First-principles data

At the MEAM (force field) level, MnFe$_2$ intermetallic (#164) (+1.5% biaxial strain in the (10-10) plane) shows a strain energy of 4.969 meV/atom and a mean in-plane stress σ$_∥$ (positive = tensile) of 4.361 GPa.

At the GGA-PBEsol level, titanium nickel silicide (TiNiSi) (#216) shows a heat of formation of -0.82 eV atom⁻¹.

At the GGA-PBEsol level, yttrium phosphide (YP$_2$) (#191) shows a V/N of 18.1 Å³ per atom.

According to DFT-LDA, TiCo intermetallic (#221) (-0.75% biaxial strain in the (001) plane) has a magnetization M of 0.00 Bohr magnetons per atom.

At the r²SCAN level, silver gallium antimonide (Ag$_6$GaSb) (#25) (-0.75% uniaxial strain along [100]) shows a V/N of 18.2 Å³ per atom.

According to GGA-PBE, platinum indium phosphide (Pt$_6$InP) (#123) has a V/N of 15.9 Å³ per atom.

At the rev-vdW-DF2 level, ordered WS$_{1.5}$Te$_{0.5}$ (#156) shows a calculated smallest direct gap of 1.019 eV.

According to GGA-PBE, barium titanium tantalum oxide (Ba$_2$TiTaO$_6$) (#123) (at 12 GPa) has a DOS near E$_F$ (about ±0.2 eV) of 0.190 states/eV per atom.

According to SevenNet-l3i5 (machine-learned potential), ordered Mg$_{0.125}$Zn$_{0.875}$O (#6) has a V/N of 12.4 Å³ per atom.

At the GGA-PBE level, gallium aluminum oxide (GaAlO$_3$) (#146) (on the lattice of InAlO3) shows a calculated smallest direct gap of 2.531 eV. Experimentally, GaAlO3 (alloy, R-3c) has a band gap of 6.45 eV (film, XPS energy-loss onset).

At the SevenNet-0 (machine-learned potential) level, strontium calcium silicide (SrCa$_6$Si) (#123) shows a heat of formation of -0.04 eV atom⁻¹.

At the GLLB-SC level, ordered Ge$_{0.25}$Si$_{0.75}$O$_2$ (#65) (+1.5% biaxial strain in the (001) plane) shows a harmonic mean of the directional hole effective masses of 1.444 m0.